Calculated properties

PBEsol predicts that AuCu3-type LaSn₃ has a lowest optical phonon at the zone centre (negative if imaginary) of 59.30 cm⁻¹.
GFN1-xTB (tight binding) predicts that Ge₃Si [P6₃mc] has a lowest optical phonon at the zone centre (negative if imaginary) of 43.74 cm⁻¹.
PBEsol predicts that cotunnite-type BaH₂ (uniaxial strain ε = -2.4% along [100]) has a lowest optical phonon at the zone centre (negative if imaginary) of 62.29 cm⁻¹, a mean electronic relative permittivity of 4.682 and a long-wavelength refractive index (mean over directions) of 2.164.
GFN1-xTB (tight binding) predicts that Ge₄Si₃Sn [P4̄m2] has a lowest optical phonon at the zone centre (negative if imaginary) of 40.66 cm⁻¹.
PBE predicts that CdF₂ [P4₂/mnm] has a lowest optical phonon at the zone centre (negative if imaginary) of 45.19 cm⁻¹, a mean electronic relative permittivity of 2.575, a long-wavelength refractive index (mean over directions) of 1.605 and a birefringence (extraordinary less ordinary index) of 0.044. Experiment gives CdF2 (Fm-3m) an electronic permittivity of 2.4 and a refractive index of 1.53 (at 5500 nm).
PBE predicts that GaN has a lowest optical phonon at the zone centre (negative if imaginary) of 136.2 cm⁻¹, a mean electronic relative permittivity of 6.016 and a long-wavelength refractive index (mean over directions) of 2.453. In experiments on it, the electronic permittivity is 5.35 and the refractive index is 2.33 (wurtzite, visible range).
GFN1-xTB (tight binding) predicts that 2H-SSeW [P6₃mc] (biaxially strained by -1% in the (0001) plane) (remark: doubtful: it relaxed to a cell whose proportions differ from the given one's by over 8%) has a lowest optical phonon at the zone centre (negative if imaginary) of 24.40 cm⁻¹.
PBEsol gives GeHf₂O₈Si [I4̄] a lowest optical phonon at the zone centre (negative if imaginary) of 139.5 cm⁻¹.
MACE-MPA-0 (machine-learned potential) gives MnRuPtPd [Pmmm] (remark: not the ground state) a lowest optical phonon at the zone centre (negative if imaginary) of 105.5 cm⁻¹.
SevenNet-l3i5 (machine-learned potential) gives HfO₈Ti₃ [C2/m] a lowest optical phonon at the zone centre (negative if imaginary) of -166.8 cm⁻¹.
LDA predicts that cubic BaCl2 [Fm-3m] (+1.5% uniaxial strain along [001], other dimensions held) has a lowest optical phonon at the zone centre (negative if imaginary) of 138.7 cm⁻¹ and a mean electronic relative permittivity of 3.105.
SevenNet-l3i5+D3(BJ) (machine-learned potential) gives HfS₂Se₂Sn [P3m1] (uniaxial strain ε = -1.5% along [112̄0]) a lowest optical phonon at the zone centre (negative if imaginary) of 19.48 cm⁻¹.
PET-OMat-S (machine-learned potential) predicts that Bi₂LaLi₃ [P3̄m1] (biaxially strained by +2% in the (0001) plane) has a lowest optical phonon at the zone centre (negative if imaginary) of 58.12 cm⁻¹.
PET-MAD-S 1.6 (machine-learned potential) gives a sheet of SnGeO4 a lowest optical phonon at the zone centre (negative if imaginary) of 126.0 cm⁻¹.
MACE-MPA-0 (machine-learned potential) predicts that a free-standing 2D crystal of PdTe₂ (ε_biax = -2% in plane) has a lowest optical phonon at the zone centre (negative if imaginary) of 47.79 cm⁻¹.
PET-OMat-S (machine-learned potential) gives As₃Ga₄P [Amm2] (biaxially strained by +3% in the (001) plane) a lowest optical phonon at the zone centre (negative if imaginary) of 60.30 cm⁻¹.
vdW-DF gives AgH [P63mc] a lowest optical phonon at the zone centre (negative if imaginary) of 48.36 cm⁻¹.
MACE-MPA-0+D3(BJ) (machine-learned potential) predicts that antiperovskite Ca₃OSn (biaxially strained by +0.75% in the (001) plane) has a lowest optical phonon at the zone centre (negative if imaginary) of 117.0 cm⁻¹.
LDA gives a sheet of SnO (+2% biaxial strain in its plane) a lowest optical phonon at the zone centre (negative if imaginary) of 108.7 cm⁻¹.
PBEsol gives Mg₂O₄Si [P3̄m1] (uniaxial strain ε = +1% along [0001]) a lowest optical phonon at the zone centre (negative if imaginary) of 142.7 cm⁻¹.
PET-OMAD-S (machine-learned potential) predicts that MoN₂W [P3̄m1] has a lowest optical phonon at the zone centre (negative if imaginary) of 80.91 cm⁻¹.
PET-OMat-S (machine-learned potential) gives full-Heusler AlFe₂V (-4.5% axial strain along [001] at fixed cross-section) a lowest optical phonon at the zone centre (negative if imaginary) of 254.4 cm⁻¹.
EAM (force field) gives Au₃Cu [Pm3̄m] (biaxially strained by +1.5% in the (001) plane, cell otherwise fixed) a lowest optical phonon at the zone centre (negative if imaginary) of 75.24 cm⁻¹.
PET-OMat-S (machine-learned potential) predicts that C₂NbTa [P4/mmm] (uniaxial strain ε = +1.5% along [110]) has a lowest optical phonon at the zone centre (negative if imaginary) of 157.5 cm⁻¹.